InBi (P4/nmm): calculated and measured properties

### Lattice thermal conductivity at 300 K
| source | value | notes |
|---|---|---|
| r²SCAN+rVV10 | 1.5 W/(m K) | calculated |
| experiment | 0.011 W/(cm K), or 1.1 W/(m K) | thermal conductivity |

### Resistivity at 300 K
| source | value | notes |
|---|---|---|
| PBEsol | 26.38 μΩ cm | calculated |
| r2SCAN | 48 μΩ cm | calculated |
| PBEsol+SOC | 78 μΩ cm | calculated |
| experiment | 100 μΩ cm | - |

### Lattice constant a
| source | value | notes |
|---|---|---|
| PBE | 4.961 Å | calculated |
| PBEsol | 4.888 Å | calculated |
| r²SCAN+D3(BJ) | 4.843 Å | calculated |
| PBE+D3(BJ) | 4.912 Å | calculated |
| r2SCAN | 4.873 Å | calculated |
| experiment | 5.01 Å | tetragonal P4/nmm, powder XRD refinement |